Calculated properties

[PBEsol] Ta3V3SiGe2 (P-62m, No. 189): volume = 15 Å³ per atom
[PBEsol] ZnAlNO (Pca21, No. 29): volume = 11 Å³ per atom
[PBEsol] Ni8B3C (P422, No. 89): volume = 8 Å³ per atom
[HSE06] Co3Si3Ge (Cm, No. 8): volume = 13 Å³ per atom
[PBEsol] Ba2HfO4 (I4/mmm, No. 139) (remark: doubtful: two programs disagree under PBEsol): volume = 17 Å³ per atom
[HSE06] rhombohedral LaAlO3 (R-3c): volume = 11 Å³ per atom [experiment: volume = 10.85 Å³/atom (diffraction)]
[PET-OMat-S (machine-learned potential)] HfIrCoAl (F-43m): volume = 15 Å³ per atom
[r2SCAN] V2TiMoO8 (Cmm2, No. 35): volume = 10 Å³ per atom
[PET-MAD-S 1.6 (machine-learned potential)] PdAgSn4 (P4/mmm): volume = 24 Å³ per atom
[PBEsol] Ag3Zn2F8 (C2/m): volume = 14 Å³ per atom
[r2SCAN] Ag2CdSiSeTe3 (Cm): volume = 30 Å³ per atom
[SevenNet-l3i5+D3(BJ) (machine-learned potential)] ScBi4SbTe9 (Cm, No. 8): volume = 33 Å³ per atom
[PBEsol] B2CS (I-42d, No. 122): volume = 9 Å³ per atom
[MS2] Cs2KRbTe6 (Cm): volume = 43 Å³ per atom
[r2SCAN] Ni2In3 (P-3m1, No. 164): volume = 18 Å³ per atom [experiment: volume = 17.65 Å³/atom (diffraction)]
[MACE-MPA-0+D3(BJ) (machine-learned potential)] U2S3OCl4 (R3m, No. 160): volume = 25 Å³ per atom
[HSE06] Rb2AgCl7 (C2/m, No. 12): volume = 33 Å³ per atom
[SevenNet-0 (machine-learned potential)] LaCuO3 (Pbcm, No. 57): volume = 14 Å³ per atom [experiment: LaCuO3 (P4/mmm): volume = 11.59 Å³/atom (diffraction)]
[r2SCAN+rVV10] MgZn3O4 (Cmcm): volume = 12 Å³ per atom
[PBEsol] FeCo2Ga4 (I4/mmm, No. 139): volume = 13 Å³ per atom
[r2SCAN] MgCdHg3Te5 (Imm2): volume = 35 Å³ per atom
[LDA] CoTeI (C2/m): volume = 24 Å³ per atom
[r2SCAN] Sc2TaNbGe2 (P-4m2, No. 115): volume = 19 Å³ per atom
[HSE06] MgHgPb2S2Se2 (P2/m, No. 10): volume = 25 Å³ per atom
[PBEsol] Pb2ZrSnO6 (R3, No. 146): volume = 14 Å³ per atom
[PBEsol] Nb2O5 (C2/m) (remark: doubtful: a label or description may not fit the structure that was computed): volume = 18 Å³ per atom [experiment: Nb2O5 (C2/c): volume = 11.91 Å³/atom (diffraction)]
[r2SCAN+D3(BJ)-ATM] SrBaCaNSb (Pmmm, No. 47): volume = 28 Å³ per atom
[EAM (force field)] TaTi3Mo5 (Cm, No. 8): volume = 16 Å³ per atom
[r2SCAN] CaY4Rh5 (P4/mmm, No. 123): volume = 20 Å³ per atom
[SevenNet-l3i5 (machine-learned potential)] CuCN2 (Cmcm, No. 63): volume = 12 Å³ per atom [experiment: volume = 10.86 Å³/atom (diffraction)]
[PBEsol] Mn3Ga (Pm-3m, No. 221): volume = 11 Å³ per atom
[PET-OMat-S (machine-learned potential)] Y5Au4Al (P4/mmm, No. 123): volume = 23 Å³ per atom